{"formula": "NbRuCo", "sg": "P6₃/mmc, No. 194", "xc": "HSE12", "density of states N(E) averaged over approximately EF ± 0.2 eV [states/eV per atom]": 0.360, "G_Hill [GPa]": 135.7, "VRH-averaged elastic modulus E [GPa]": 351.3, "single-crystal elastic constant C11 [GPa]": 507.7, "single-crystal elastic constant C12 [GPa]": 206.5, "single-crystal elastic constant C13 [GPa]": 165.6}
{"formula": "Rh₂CoPtAl₄", "sg": "R3̄m, No. 166", "case": "(0001) in-plane biaxial strain of -1%", "xc": "DFT (PBEsol)", "density of states N(E) averaged over approximately EF ± 0.2 eV [states/eV per atom]": 0.513, "spin polarisation of the electronic states near the Fermi level [%]": 18.60, "maximum atom-resolved spin moment [μ_B]": 0.566, "strain energy per atom [meV/atom]": 3.399, "⟨σ∥⟩ (tension positive) [GPa]": -4.093}
{"formula": "YPd₂Zn", "sg": "R3̄m, No. 166", "xc": "DFT (PBEsol)", "density of states N(E) averaged over approximately EF ± 0.2 eV [states/eV per atom]": 0.497, "average Fermi velocity [10⁵ m/s]": 5.761, "relative total energy (Pmma phase taken as zero) [meV/atom]": -64.47}
{"formula": "La₂In₂Ge₂O", "sg": "I4/mmm, No. 139", "xc": "r2SCAN meta-GGA", "density of states N(E) averaged over approximately EF ± 0.2 eV [states/eV per atom]": 0.496, "G_Hill [GPa]": 35.70, "VRH-averaged elastic modulus E [GPa]": 90.56, "single-crystal elastic constant C11 [GPa]": 113.8, "single-crystal elastic constant C12 [GPa]": 44.16, "single-crystal elastic constant C13 [GPa]": 29.66}
{"formula": "Ti₃TaNb₂GeSi₂", "sg": "Amm2, No. 38", "xc": "DFT (PBEsol)", "density of states N(E) averaged over approximately EF ± 0.2 eV [states/eV per atom]": 0.813}
{"formula": "SnTe (stannous telluride)", "sg": "P6₃/mmc, No. 194", "xc": "HSE06 hybrid DFT", "density of states N(E) averaged over approximately EF ± 0.2 eV [states/eV per atom]": 0.109}
{"formula": "IrPb2", "sg": "Fm-3m", "xc": "OFR2", "density of states N(E) averaged over approximately EF ± 0.2 eV [states/eV per atom]": 0.401, "average Fermi velocity [10⁵ m/s]": 7.597}
{"formula": "Ag3Pd3InSb", "sg": "Imm2", "case": "-2.4% biaxial strain in the (010) plane", "xc": "rev-vdW-DF2", "density of states N(E) averaged over approximately EF ± 0.2 eV [states/eV per atom]": 0.382}
{"formula": "L12 Fe₃Ga", "case": "+2% [110] uniaxial strain, lateral dimensions fixed", "xc": "optB88-vdW+SOC", "density of states N(E) averaged over approximately EF ± 0.2 eV [states/eV per atom]": 0.555, "maximum atom-resolved spin moment [μ_B]": 2.350, "largest single-atom μ_orb (magnitude) [μ_B]": 0.065, "experimental value": "unstrained Fe3Ga (Fm-3m): ordered moment 1.7 μB (for Fe)"}
{"formula": "La2PdAs2", "sg": "P63/mmc", "xc": "r2SCAN meta-GGA", "density of states N(E) averaged over approximately EF ± 0.2 eV [states/eV per atom]": 0.177}
{"formula": "ZrRuSi", "sg": "P6̄2m, No. 189", "case": "ε_[112̄0] = +4.5%, uniaxial", "xc": "LAK", "density of states N(E) averaged over approximately EF ± 0.2 eV [states/eV per atom]": 0.456}
{"formula": "RuVMo₂N₂", "sg": "Amm2, No. 38", "xc": "HSE06 hybrid DFT", "density of states N(E) averaged over approximately EF ± 0.2 eV [states/eV per atom]": 0.520}